LDA gives Mo₃S₄Te₂ in P3m1 (remark: doubtful: it includes the strain energy of another functional's geometry) an E_form of -0.76 eV/atom.
MACE-MPA-0 (machine-learned potential) gives MgZn₄S₄Te in I4̄m2 an E_form of -0.83 eV/atom.
GGA-PBEsol predicts that MAX-phase Ti₂AlN ((112̄0) plane strained biaxially by -0.75%) has a cell volume per atom of 12.8 Å³/atom.
r²SCAN predicts that Rh₇Zn in Fm3̄m has an isotropic Poisson ratio (VRH) of 0.273, an isotropic aggregate V_P of 6.099 km/s, a polycrystalline transverse sound velocity of 3.410 km/s and an elastic-constant Debye temperature T_D of 472.7 K.
MACE-MPA-0 (machine-learned potential) predicts that BiGa₂AlN₄ in Ama2 has a polycrystalline transverse sound velocity of 2.706 km/s and an elastic-constant Debye temperature T_D of 381.8 K.
HSE06+BSE gives Al₃ScO₆ in R3̄ an exciton binding energy (lowest direct state) of 1.039 eV, an energy of the lowest optically active exciton of 5.237 eV and a refractive index n at 589 nm with electron-hole interaction of 1.941.
GGA-PBEsol gives Pt₅Cu in P4/mmm a cell volume per atom of 14.4 Å³/atom.
PET-OMAD-S (machine-learned potential) gives Hg₇Al in Fm3̄m an E_form of 0.05 eV/atom.
MACE-MPA-0 (machine-learned potential) gives CrTa2NbN4 in R3m (remark: without LO-TO splitting) an ω_max(Γ) of 517 cm^-1.
LDA gives C₁₈H₄F₄N₄Te₄ in P1̄ (remark: doubtful: it relaxed to a cell whose proportions differ from the given one's by over 8%) a cell volume per atom of 12.9 Å³/atom.
r²SCAN predicts that NaGaS₂ in I4̄2d (in the unit cell of AgGaS₂) (remark: doubtful) has a harmonic mean of the directional hole effective masses of 0.798 mₑ.
vdW-DF gives Mg₂Zr₂Mn in I4/mmm a density of states N(E) averaged over approximately E_F ± 0.2 eV of 0.764 states/eV per atom.
PET-OMAD-S (machine-learned potential) predicts that Cu₃Sb in P6₃/mmc has a cell volume per atom of 14.2 Å³/atom.
r2SCAN+rVV10 predicts that V₂WFe in Fm3̄m (remark: doubtful) has an avg. Fermi velocity v_F of 2.851 10⁵ m/s.
MVS gives Au ((111) plane strained biaxially by -1.5%) a density of states N(E) averaged over approximately E_F ± 0.2 eV of 0.256 states/eV per atom and an avg. Fermi velocity v_F of 14.87 10⁵ m/s.
evGW0@PBEsol gives BaCaAsH in P6₃mc (in the unit cell of BaCaPH) a calculated E_gap of 2.70 eV.
HSE gives CoRh3As4S4 in R3 a lattice parameter a of 8.081 Å, a c-axis lattice parameter of 9.904 Å, a density ρ of 7.075 g/cm^3 and an avg. NN distance r_NN of 2.303 Å.
SevenNet-l3i5 (machine-learned potential) gives BaBi₂Sc₂S₇ in R32 a lowest zone-center optical phonon frequency (negative if imaginary) of -46.36 cm^-1.
EV93 gives Ti₇Si₄ in R3̄m a calculated E_gap of 0.00 eV.
When NiSb2O6 (P42/mnm) is measured, the ordered moment is 1.6 μB (for Ni, 1.5 K, neutron powder diffraction). LDA gives rosiaite-type NiSb₂O₆ a largest on-site spin moment of 1.601 μB.
mBEEF gives C₂H₆Br₅SeTa in Cmc2₁ a harmonic mean of the directional hole effective masses of 2.430 mₑ.
GGA-PBEsol predicts that Ta₃Co₄Ge₂Si₂ in Immm (remark: without LO-TO splitting) has an ω_max(Γ) of 460 cm^-1.
HSE06+D3(BJ) gives Hf₂TaSe₆ in R3̄ ((0001) plane strained biaxially by +0.8%) a calculated E_gap of 0.00 eV.
Experiment gives Pb (Fm-3m) a band gap of 0 eV (a metal, no gap). HSE12s gives Pb in I4/mmm a calculated E_gap of 0.00 eV.
In experiments on CaB6 (Pm-3m), the Debye temperature is 700 K (diffraction, x-ray). GGA-PBEsol predicts that CaB₆ in Pm3̄m has an isotropic aggregate V_P of 10.36 km/s, a polycrystalline transverse sound velocity of 5.832 km/s and an elastic-constant Debye temperature T_D of 894.8 K.
HSE predicts that Ge₇C in Pmm2 has a density of states N(E) averaged over approximately E_F ± 0.2 eV of 0.018 states/eV per atom.
rev-vdW-DF2 gives SeO3 in Cmcm (at 1 GPa) (remark: doubtful) a harmonic mean of the directional hole effective masses of 2.659 mₑ.
r²SCAN predicts that Ir₃Al in I4/mcm has a reflectance R at λ = 589 nm of 57.20 %, a n(589 nm) of 3.796, an optical constant k at λ = 589 nm of 3.532, a n(193 nm) of 1.674 and an optical constant k at λ = 193 nm of 1.846.
r²SCAN gives PdAu2In6 in C2/m (C2/m order) a density ρ of 9.534 g/cm^3, an avg. NN distance r_NN of 2.782 Å, a lattice parameter a of 7.980 Å, a lattice parameter b of 13.78 Å, a c-axis lattice parameter of 7.996 Å and a lattice angle β of the conventional cell of 109.6 deg.
HSE predicts that Na₂ZnSiSe₄ in I4̄ (at p = 2 GPa) has a calculated E_gap of 3.35 eV.
DD-r2SCANH predicts that PbP2O6F2 in P-3 has a calculated E_gap of 6.25 eV.
MACE-MPA-0 (machine-learned potential) predicts that NiAgPd₂Sn₂ in P3m1 (remark: without LO-TO splitting) has an ω_max(Γ) of 170 cm^-1.